First-principles data

Task: estimate the DFT-HSE06 result for tetragonal cadmium iron sulfide CdFeS2 (space group P-4m2, #115).
Answer: calculated smallest direct gap 2.69 eV

Q: What does DFT-r2SCAN give for La3V2N6 (space group I4/mmm) (no spin)?
A: The formation energy from the elements is -1.53 eV/atom.

Task: estimate the DFT-r2SCAN result for hexagonal Li-Tm-Pt compound Li7TmPt2 (space group P6/mmm, #191).
Answer: average volume per atom 17.2 Å^3/atom

Task: estimate the r2SCAN+rVV10 result for monoclinic PdSeO3 (space group P21/m, #11).
Answer: average volume per atom 15.0 Å^3/atom
As measured, it has a volume of 15.14 Å³/atom (193 K, diffraction).

Q: What does DFT-r2SCAN give for cubic Sc-Ni-In compound ScNi4In (space group F-43m, #216)?
A: The formation energy from the elements is -0.40 eV/atom.

Q: What does r2SCAN+rVV10 give for CsCrI3 (space group Pbcn)?
A: The average volume per atom is 38.7 Å^3/atom.

Task: estimate the DFT-r2SCAN result for tetragonal lithium copper sulfide Li5CuS3 (space group P4/nmm, #129).
Answer: formation energy from the elements -1.28 eV/atom

Task: estimate the DFT-r2SCAN result for EuGe2-type CaSi2.
Answer: magnetic moment 0.00 μB per atom

Q: What does DD-r2SCANH with spin-orbit coupling give for orthorhombic lanthanum bismuth sulfide LaBiS3 (space group Pnma, #62)?
A: The calculated E_gap is 1.78 eV.

Task: estimate the DFT-r2SCAN result for rhombohedral potassium nickel chloride KNiCl3 (space group R-3, #148).
Answer: site magnetic moment (max.) 1.63 Bohr magnetons, saturation magnetization 0.19 T and energy of the lowest non-ferromagnetic order relative to the ferromagnetic state -0.1 meV per magnetic atom

Q: What does DFT-HSE06 give for LiCuMnS2 (space group P2/m)?
A: The site magnetic moment (max.) is 4.16 Bohr magnetons, the saturation magnetization is 0.00 T and the energy of the lowest non-ferromagnetic order relative to the ferromagnetic state is -150 meV per magnetic atom.

Q: What does DFT-r2SCAN give for YbSbO4 (space group I41/amd)?
A: The formation energy from the elements is -2.23 eV/atom.

Task: estimate the r2SCAN+rVV10 result for orthorhombic potassium lithium indium phosphide K2LiInP2 (space group Ibam, #72).
Answer: formation energy from the elements -0.65 eV/atom

Q: What does HSEsol give for tetragonal Sr2ZnO2Br2 (space group I4/mmm, #139)?
A: The magnetic moment is 0.00 μB per atom.

Q: What does r2SCAN+rVV10 give for orthorhombic ordered CsAuBr0.5Cl2.5 (space group Cmmm, #65)?
A: The average volume per atom is 29.9 Å^3/atom.

Q: What does DFT-r2SCAN give for GdGa2 (space group I41/amd)?
A: The incompressibility is 82 GPa.